Calculated properties

compound; symmetry; system; theory; remark; result; expt.
Ti2ZrNbO8; P422; -; r2SCAN; -; mean atomic volume 10.4 A^3/atom; -
ordered CdSe0.125Te0.875; R3m; -; PBEsol; -; computed band gap 0.42 eV; -
Ni2FeV; P4/mmm; -; rev-vdW-DF2; doubtful; "electronic DOS in a window of about ±0.2 eV centered on the Fermi energy 0.814 states/eV per atom; Fermi-surface average of vF 1.833 10⁵ m/s; spin polarization near the Fermi level -83.16 %; maximum atom-resolved spin moment 1.372 μ_B"; -
InGaAl2P2SbAs; Cm; -3% biaxial strain in the (010) plane; r2SCAN+rVV10; -; computed direct band gap 0.518 eV; -
zinc-blende CoN; -; under biaxial strain of +2% in the (110) plane; PBEsol; -; "electronic DOS in a window of about ±0.2 eV centered on the Fermi energy 0.725 states/eV per atom; Fermi-surface average of vF 4.876 10⁵ m/s; elastic strain energy 6.137 meV per atom; average in-plane stress (σxx + σyy)/2 (tensile > 0) 5.681 GPa"; -
wurtzite InN; P63mc; -; HSE06; -; computed direct band gap 0.506 eV; band gap 0.7 eV (photoluminescence)
BaZrPb2O6; P4mm; -; MACE-MPA-0 (machine-learned potential); without LO-TO splitting; highest-frequency Γ mode without LO–TO splitting 678 1/cm; -
ordered Ga0.25Sc0.5In0.25N; P2/m; -; PBEsol; -; formation enthalpy -0.99 eV/atom; -
ordered Mg0.75Zn0.25O; Pmmm; under biaxial strain of +1% in the (100) plane; rSCAN; -; "elastic strain energy 2.113 meV per atom; average in-plane stress (σxx + σyy)/2 (tensile > 0) 3.811 GPa"; -
Sr3SiN3; R-3; -; PBEsol; -; computed direct band gap 0.301 eV; -
ordered AlAs0.8Sb0.2; I-4; -; MS2; -; computed band gap 1.69 eV; -
AuCs2H5; I4mm; -; r2SCAN; -; computed direct band gap 1.673 eV; -